Calculated properties

crystal  symmetry  theory  atomic volume [Å3/atom]  lab value
Hf2ZrTiCl12  P-31m  PBE+D3(BJ)  25.5  -
B2AsN  Cm  GFN1-xTB (tight binding)  9.3  -
Co2NiSi6  Immm  PET-OMAD-S (machine-learned potential)  12.6  -
ordered Ta0.5Nb0.5Ru  P4/mmm  DFT (PBEsol)  15.6  -
BiSbTe3  C2/m  MACE-MPA-0+D3(BJ) (machine-learned potential)  32.8  -
BaSi2  P6/mmm  PET-OMAD-S (machine-learned potential)  24.4  volume 26.87 Å³/atom (diffraction)
ordered W0.5Mo0.5Te2  Pmmn  rev-vdW-DF2  25.7  -
ordered Cd0.5Hg0.5Se  Pmn21  DFT (PBE)  30.2  -
Pb3Zr2TiO9  P3m1  PBE+U  14.3  -
LaRu3SiSb  P-6m2  PET-OMat-S (machine-learned potential)  18.7  -
Fe2O3  R-3c  PET-OMat-S (machine-learned potential)  10.6  volume 10.06 Å³/atom (diffraction)
SnO2  P3221  DFT-LDA  15.4  SnO2 (P42/mnm): volume 11.92 Å³/atom (diffraction)